Computed values

1. Tl3AsS4 (space group Pnma): DFT (PBEsol) theoretical energy gap 1.21 eV [measured: band gap = 1.8 eV]
2. Ca10Ge16B6O51 (space group Pba2), at the r2SCAN geometry: r²SCAN0 theoretical energy gap 6.10 eV
3. Cr23C6 (space group Fm-3m): DFT (r2SCAN) net spin moment 0.06 μ_B/atom
4. CsCeCdSe3 (space group Cmcm): revPBE lattice parameter along the a axis 4.504 Å, b 16.759 Å, lattice constant c 11.699 Å [measured: a = 4.388, b = 15.758, c = 11.424 Å (153 K, diffraction, on the paper's own axes)]